Calculated properties

formula & symmetry & system & theory & remark & result & measured \\
\hline
S4 Sb6 Se2 Te3 & Cm & sheet, 2-layer stack & HSE06+D3(BJ) & - & effective mass of electrons 0.14 mₑ & - \\
In3Ga2AlP4Sb2 & Cm & - & r2SCAN meta-GGA & - & mean separation ⟨d⟩ between indium and its 4 closest neighbors 2.613 Å; mean separation ⟨d⟩ between gallium and its 4 closest neighbors 2.496 Å & - \\
Ag1 Ir3 Sc4 & R-3m & - & DFT (PBEsol) & - & average DOS within approximately ±0.2 eV of the Fermi level 0.494 states/eV per atom; arithmetic mean of the Voigt and Reuss shear moduli 49.93 GPa; Young's modulus E in the Hill approximation 135.2 GPa; elastic modulus C$_{11}$ 235.3 GPa; elastic modulus C$_{12}$ 125.9 GPa; elastic modulus C$_{13}$ 106.0 GPa & - \\
Gd1 O3 Sc1 & P2$_1$/m & - & MACE-MPA-0 (machine-learned potential) & without LO-TO splitting & highest phonon wavenumber at q = 0 (without LO–TO splitting) 587 cm⁻¹ & Gd1 O3 Sc1 (Pnma): highest zone-centre phonon = 669 cm⁻¹ (single crystal, polarized Raman scattering at room temperature) \\
Br5 Cs1 Rb4 & Immm & - & PET-MAD-S 1.6 (machine-learned potential) & without LO-TO splitting & highest phonon wavenumber at q = 0 (without LO–TO splitting) 105 cm⁻¹ & - \\
Cr1 N1 Ti1 & P4/nmm & - & DFT-LDA & doubtful: it includes the strain energy of another functional's geometry & formation enthalpy -1.48 eV atom⁻¹ & - \\
Cu2 Ge2 Mg2 Y1 & R-3m & In-for-Ge substitution, on 1 of 8 sublattice sites & r2SCAN+SOC & - & average DOS within approximately ±0.4 eV of the Fermi level 0.217 states/eV per atom & - \\
Pb1 S1 Sn1 Te1(010) & Cm & 10.7 Å thick layer & HSE06 hybrid DFT & - & valence band maximum below the vacuum level 4.69 eV & - \\
Al5 As1 In1 N5 & P3m1 & neutral N monovacancy (site 2 of 5), 36-atom simulation cell & HSE06 hybrid DFT & - & average DOS within approximately ±0.4 eV of the Fermi level 0.156 states/eV per atom & - \\
C1 Ge2 La2 Mn2(010) & C2/m & 4.1 Å thick layer & r2SCAN meta-GGA & - & net magnetization 1.21 μ_B/atom & - \\
La1 Mg1 Rh1 Si2 & I-4m2 & Sn-for-Si substitution, on 1 of 10 sublattice sites & HSE06 hybrid DFT & - & average DOS within approximately ±0.4 eV of the Fermi level 0.344 states/eV per atom & - \\
Ca1 Rh2 Si2 & I4/mmm & - & r2SCAN meta-GGA & - & formation enthalpy -1.04 eV atom⁻¹ & - \\